Computed values

With M06-SX, we obtain for Sb incorporated on the P sublattice (SbP) (site 1 of 2) in Al₃PAs₂ in Pm (1-in-8 replacement) a calculated widest gap near the Fermi level of 2.096 eV and a calculated gap between filled and empty levels of 2.096 eV.
Calculations on Se incorporated on the S sublattice (SeS) (site 1 of 3) in Ba₂TeS₄ in P2₁/m (1-in-16 replacement) with BLYP yield a calculated widest gap near the Fermi level of 1.421 eV and a calculated gap between filled and empty levels of 1.421 eV.
Calculations on skippenite (Bi₂Se₂Te) in R-3m with DD-r2SCANH yield a calculated widest gap near the Fermi level of 1.205 eV and a calculated gap between filled and empty levels of 1.205 eV. In the lab, Bi2Se2Te (alloy, R-3m) shows a band gap of 0.25 eV (ARPES at 10-80 K).
Calculations on ZnTe in P6₄22 with RS-DDH yield a calculated widest gap near the Fermi level of 0.980 eV and a calculated gap between filled and empty levels of 0.980 eV. Measurements on ZnTe (F-43m) find a band gap of 2.3 eV (300 K).
With WC, we obtain for GaAl2AsSb2 in Cm a calculated widest gap near the Fermi level of 0.772 eV and a calculated gap between filled and empty levels of 0.772 eV.
Calculations on neutral S on the Se site (SSe) in Ba₃SSe₂ in P-3m1 (24-atom simulation cell) with HSE06 yield a calculated widest gap near the Fermi level of 2.949 eV and a calculated gap between filled and empty levels of 2.949 eV.
Calculations on Ga incorporated on the Cd sublattice (GaCd) (site 1 of 2) in ordered Cd₀.₂₅Hg₀.₃₇₅Zn₀.₃₇₅S in P-4 (1-in-4 replacement) with r2SCAN yield a calculated widest gap near the Fermi level of 1.063 eV and a calculated gap between filled and empty levels of 0.000 eV.
Calculations on ZnIn3AsTe4 in P1 with r2SCAN+D3(BJ)-ATM+SOC yield a calculated widest gap near the Fermi level of 0.884 eV and a calculated gap between filled and empty levels of 0.884 eV.
Calculations on Cr incorporated on the Mg sublattice (CrMg) in Mg₃N₂ in Ia-3 (1-in-24 replacement) with PBEsol (remark: doubtful) yield a calculated widest gap near the Fermi level of 1.056 eV. Experiment gives undoped Mg3N2 (Ia-3) a band gap of 2.8 eV.
With HSE06, we obtain for Fe incorporated on the Si sublattice (FeSi) in SiWO₅ in C2/c (1-in-4 replacement) a calculated widest gap near the Fermi level of 1.881 eV, a calculated gap between filled and empty levels of 1.881 eV, a net spin moment of the cell of 4 μB and a largest spin moment on one atom of 3.240 μB.
Calculations on Hg incorporated on the Zn sublattice (HgZn) (site 2 of 2) in Zn₂CdTe₃ in C222₁ (1-in-8 replacement) with HSE06 yield a calculated widest gap near the Fermi level of 1.661 eV and a calculated gap between filled and empty levels of 1.661 eV.
Calculations on Al incorporated on the Sn sublattice (AlSn) in SnFeAg₂S₄ in Fmm2 (1-in-4 replacement) with HSE06 yield a calculated widest gap near the Fermi level of 0.951 eV, a calculated gap between filled and empty levels of 0.951 eV, a net spin moment of the cell of 1 μB and a largest spin moment on one atom of 3.813 μB.
Calculations on W incorporated on the Sb sublattice (WSb) (5-fold site) in orthorhombic Sb₂S₃ (1-in-16 replacement) with DD-r2SCANH (remark: doubtful) yield a calculated widest gap near the Fermi level of 0.750 eV. In the lab, undoped Sb2S3 (orthorhombic, Pnma) shows a band gap of 1.72 eV (298 K, direct).
With HSE06, we obtain for an ultrathin sheet of TeSe₂ (remark: doubtful: the cell's symmetry or starting geometry may have kept it from a lower structure) a calculated widest gap near the Fermi level of 2.038 eV and a calculated gap between filled and empty levels of 2.038 eV.
With HISS, we obtain for Cd₁₁Sr₂C₁₃N₂₆ in P-1 (distant pair) a calculated widest gap near the Fermi level of 4.300 eV and a calculated gap between filled and empty levels of 4.300 eV.
Calculations on In2GaSe3 in C2/m with HSE06+D3(BJ) yield a calculated widest gap near the Fermi level of 1.696 eV and a calculated gap between filled and empty levels of 1.696 eV.